First-principles data

* OTe3Zn4 in No. 215: HSE (remark: doubtful) calculated E_gap 0.57 eV
* indium monobismuthide in No. 129, sheared by +1.5% between the [100] and [001] axes: HLE17 calculated E_gap 0.00 eV
* CuGa2SnSr in No. 44, using the SrAuGa2Sn cell parameters: DFT-LDA calculated E_gap 0.00 eV
* Hf3SiC in Pm-3m: GW (G₀W₀@PBE) calculated E_gap 0.00 eV
* barium indium oxide in No. 14, using the Ba2Bi2O5 cell parameters: r²SCAN calculated E_gap 1.41 eV; vs lab value: Ba2In2O5 (Ima2): optical gap 2.94 eV (at an unstated temperature, by diffuse reflectance spectroscopy, on a polycrystal)
* Hg4MgSe4Te in No. 119, (001)-plane biaxial strain: +2.4%: r²SCAN calculated E_gap 0.00 eV
* delafossite copper indium oxide, sheared by +2.4% between the [0001] and [1-100] axes: HSE calculated E_gap 1.70 eV
* GeHf in No. 62: AM05 calculated E_gap 0.00 eV; vs lab value: band gap 0 eV (metallic, no gap)
* KCaSb in P4/nmm: DD-RSH-CAM calculated E_gap 2.36 eV
* Ga3SSbSe4Te in No. 8: vdW-DF-C09 calculated E_gap 0.66 eV
* hcp Cd in P63/mmc, at 1.5 GPa: HSE calculated E_gap 0.00 eV; vs lab value: Cd (P63/mmc) at ambient pressure: band gap 0 eV (a metal, no gap)
* B3In2P2Sb3 in No. 44, using the In2B3As2Sb3 cell parameters: r²SCAN calculated E_gap 0.00 eV
* HfRhPtGa in I-4m2: HSE calculated E_gap 0.00 eV
* PNO2F6 in Cmmm, at 1.5 GPa: HSE06+D3 calculated E_gap 5.46 eV
* Ba2Cl2S in No. 164: DFT-LDA calculated E_gap 3.21 eV
* Al3Os4Si in No. 123: HSE calculated E_gap 0.00 eV